DFT results

Q: What does HSE give for the (010) face of O₂SrZn (Pnma, #62) (film thickness 5.0 Å)?
A: The calculated lowest direct bandgap is 2.501 eV.
Experimentally, O2SrZn (Pnma) has a band gap of 3.95 eV (nanostructure, optical absorption edge).

Q: What does DFT-LDA give for the (110) face of AuFe₂Pd₃ (P4/mmm, #123) (film thickness 3.9 Å)?
A: The total magnetic moment per atom is 1.23 μB per atom.

Task: estimate the r²SCAN result for P substituting for Se (site 2 of 3) in Sn3GeSe4 (Pmn21) (1 in 16).
Answer: lattice parameter a 11.87 Å, unit-cell parameter b 5.937 Å, cell length c 5.961 Å, average distance from the impurity site to the 6 nearest atoms 2.853 Å and relative change in volume per atom -5.678 %

Task: estimate the HLE16 result for Cs₂O₄U (I4/mmm, #139).
Answer: calculated widest band gap in the vicinity of the Fermi level 1.271 eV and calculated energy gap between occupied and unoccupied states 1.271 eV

Q: What does r²SCAN give for a neutral vacant magnesium site (VMg) (site 2 of 2) in Hf₂Mg₃N₆Ti (C2/m, #12) (36-atom host supercell)?
A: The average outward breathing displacement of the defect's nearest neighbours is 0.085 Å and the largest host-atom relaxation distance is 0.121 Å.

Task: estimate the r2SCAN+rVV10 result for the (101) face of Mn₄MoV₅ (P4/mmm, #123) (film thickness 11.3 Å).
Answer: electron work function 4.11 eV

Task: estimate the GGA-PBEsol result for the (100) surface of CaRuP (P4/nmm) (12.1 Å film).
Answer: electronic density of states near the Fermi level (within about 0.2 eV) 0.762 states/eV per atom

Task: estimate the r²SCAN result for a cadmium atom occupying an indium lattice site (CdIn) in In₂OSc₆ (Fm3̄m, #225) (1 of 8 replaced).
Answer: lattice parameter a 8.971 Å, average distance from the impurity site to the 12 nearest atoms 3.170 Å and relative change in volume per atom -0.124 %

Task: estimate the r²SCAN result for Fe₂Ru₄Si₃Ti₃ (Imm2, #44) (remark: doubtful).
Answer: conduction-band effective mass 0.47 m0

Q: What does r²SCAN give for a neutral vacant sulfur site (VS) in F₂MnO₆S₂ (P3̄, #147) (33-atom host supercell) (remark: doubtful: the result may have an error that comes from the set-up or the analysis)?
A: The largest local spin magnetic moment μ_spin is 3.018 μB.

Task: estimate the r²SCAN result for neutral antisite zirconium on the ruthenium sublattice (ZrRu) in RuZn₃Zr₂ (R3̄m, #166) (24-atom host supercell).
Answer: average outward breathing displacement of the defect's nearest neighbours 0.058 Å and largest host-atom relaxation distance 0.101 Å

Q: What does PET-OMat-S (machine-learned potential) give for CaHfIr (P4/nmm)?
A: The cell volume per atom is 24.7 Å3/atom.

Task: estimate the PBEsol+DMFT result for Ti2Cr2Al7Ga5 (I-42m).
Answer: calculated band gap Eg 0.00 eV

Q: What does HSE12 give for the (110) face of NbPd₂Pt₄ (C2/m, #12) (film thickness 10.7 Å)?
A: The calculated band gap Eg is 0.00 eV.

Task: estimate the r²SCAN result for an iodine atom occupying a selenium lattice site (ISe) (site 3 of 4) in Mo₃ReS₄Se₄ (P3m1, #156) (1 of 12 replaced) (remark: doubtful: it includes the strain energy of another functional's geometry).
Answer: energy of substitution 1.86 eV

Task: estimate the GGA-PBEsol result for a neutral vacant vanadium site (Va_V) (next to 4 Al and 10 V) in AlV₃ (Cmmm, #65) (36-atom host supercell).
Answer: electronic density of states near the Fermi level (within about 0.4 eV) 1.130 states/eV per atom